Simulation summary

compound, space group, system, functional, remark, result, measured
fergusonite LaNbO4, C2/c, -1.2% biaxial strain in the (001) plane, GGA-PBEsol, without LO-TO splitting, highest phonon wavenumber at q = 0 (without LO–TO splitting) 785 cm⁻¹, "unstrained LaNbO4 (monoclinic fergusonite, C2/c): highest zone-centre phonon 803.4 cm⁻¹ (powder, 300 K, Raman spectroscopy)"
orthorhombic tridymite (silicon dioxide), C2221, +1% biaxial strain parallel to (001), GGA-PBEsol, without LO-TO splitting, highest phonon wavenumber at q = 0 (without LO–TO splitting) 1233 cm⁻¹, unstrained SiO2 (P42/mnm): highest zone-centre phonon 966.2 cm⁻¹ (Raman)
GeK4Sb4Si, I222, -, SCAN+rVV10, -, calculated band-gap energy 0.52 eV, -
GaSc2Ti, P4/mmm, -, r²SCAN, -, density of states N(E) averaged over approximately E_F ± 0.2 eV 0.923 states/eV per atom; Fermi velocity averaged over the Fermi surface 3.098 10⁵ m/s; unscreened plasma energy averaged over polarisation directions 3.813 eV; free-carrier plasma energy in the ab plane 4.305 eV; c-axis Drude plasma frequency 2.558 eV; ρ_0λ averaged over transport directions 12.00 10⁻¹⁶ Ω m², -